Simulation summary

Q: What does MACE-MPA-0 (machine-learned potential) give for BeSe$_{5}$Zn$_{4}$ (space group I$\bar{4}$, no. 82)?
A: The lowest optical-branch frequency at the BZ center (negative for an imaginary mode) is 75.45 1/cm.

Task: estimate the HSE06 result for ZnAl2SiN4 (space group I-42m) (on the lattice of ZnAl2GeN4).
Answer: computed energy gap 4.5 eV

Q: What does vdW-DF3-opt2 give for CCaNNi (space group P4/nmm, no. 129)?
A: The average volume per atom is 11 A^3/atom.

Q: What does LDA give for Ca$_{3}$GeO$_{5}$ (space group P$\bar{4}$3m, no. 215)?
A: The E$_{form}$ is -2.9 eV per atom.

Task: estimate the PBEsol result for AgPtRuTi (space group Pmmm, no. 47) (remark: doubtful: the cell's symmetry or starting geometry may have kept it from a lower structure).
Answer: λ$_{e}$-ph 0.593 and conduction-electron mean free path at 300 K 3.513 nm

In experiments on CdS (F-43m), the highest zone-centre phonon is 246 cm⁻¹ (film, 4.1 nm, 100 K, in situ resonant Raman).
Q: What does PBEsol give for rock-salt CdS (+1% biaxial strain in the (110) plane, other dimensions held) (remark: without LO-TO splitting)?
A: The highest Γ-point phonon frequency is 136 1/cm.

Task: estimate the r²SCAN+D3(BJ)-ATM result for Al$_{2}$CaGeO$_{8}$Si (space group P3, no. 143).
Answer: E$_{form}$ -3.0 eV per atom

As measured, unstrained OZn (P63mc) has a band gap of 3.37 eV (powder, 10 K, photoluminescence).
Q: What does TASK give for wurtzite OZn (-0.8% biaxial strain in the (11-20) plane)?
A: The computed min. direct gap is 2.040 eV.

Q: What does r2SCAN give for O$_{6}$SiSnSr$_{2}$ (space group P2$_{1}$, no. 4)?
A: The static relative permittivity is 10.

Q: What does PBEsol give for In2GaAlSb4 (space group I-42m)?
A: The bulk modulus B$_{0}$ is 47 GPa.

Q: What does r2SCAN give for Pd$_{5}$Sn$_{7}$ (space group I4mm, no. 107) (-1.5% uniaxial strain along [100])?
A: The lowest optical-branch frequency at the BZ center (negative for an imaginary mode) is 54.22 1/cm.

Task: estimate the PET-OMAD-S (machine-learned potential) result for AgBr$_{3}$INa$_{3}$ (space group Pm$\bar{3}$m, no. 221).
Answer: Voigt-Reuss-Hill Poisson ratio ν$_{VRH}$ 0.296, longitudinal wave velocity of the polycrystalline aggregate 3.060 km/s, transverse wave speed c$_{T}$ in a polycrystalline solid 1.647 km/s and elastic-constant Debye temperature T$_{D}$ 183.5 K

Task: estimate the mBEEF result for Cu2AlInW4O16 (space group C2) (remark: doubtful: it includes the strain energy of another functional's geometry).
Answer: E$_{form}$ -2.1 eV per atom

Q: What does HSE06+D3(BJ) give for HfSnS2Te2 (space group P3m1)?
A: The N(E) within ~0.2 eV of E$_{F}$ is 0.099 states/eV per atom, the Voigt–Reuss–Hill shear modulus is 22.32 GPa, the E$_{VRH}$ is 56.49 GPa, the C$_{11}$ is 99.34 GPa, the C$_{12}$ is 35.62 GPa and the C$_{13}$ is 21.26 GPa.

Q: What does LDA give for TiNiGe (space group P-62m)?
A: The N(E) within ~0.2 eV of E$_{F}$ is 0.675 states/eV per atom.

Task: estimate the GW (G0W0@r²SCAN) result for SrCaAgSb (space group F-43m).
Answer: computed min. direct gap 0.236 eV